Computed values

NbVSi [P3m1] by DFT (PBEsol) => cell volume per atom 15.5 Å^3/atom
rhombohedral LaAlO₃ [R3̄c] by DFT (r2SCAN) => computed Eg (direct) 4.457 eV; vs expt.: band gap = 5.6 eV (single crystal, optical measurement)
cubic BAs [F-43m], +1.6% biaxial strain in the (111) plane, other dimensions held by DFT (PBEsol) => directional harmonic mean hole mass ⟨1/mh*⟩⁻¹ 0.230 m₀, strain energy Es 7.839 meV/atom, mean biaxial stress (tension positive) 5.641 GPa
PtCu [Pmmn] by DFT (PBEsol) => cell volume per atom 13.4 Å^3/atom
D03 Cu₃Al, pressure: 5 GPa by LDA (VWN) => average DOS within approximately ±0.2 eV of the Fermi level 0.263 states/eV per atom, Fermi-surface average of vF 11.85 10⁵ m/s
In₂S₃ [R3̄c] by DFT (LDA) => effective mass of electrons 0.08 m₀
Ba2ZnWO6 [Fm-3m], at 4 GPa by DFT (PBEsol) => cell volume per atom 12.9 Å^3/atom; vs expt.: Ba2ZnWO6 (Fm-3m) at ambient pressure: volume = 13.37 Å³/atom (diffraction)
ScInN2 [P-4m2] by DFT (PBEsol) => min. optical phonon freq. at Γ (imag. as negative) 159.7 1/cm, average high-frequency dielectric constant 6.867, static refractive index n(0) averaged over directions 2.620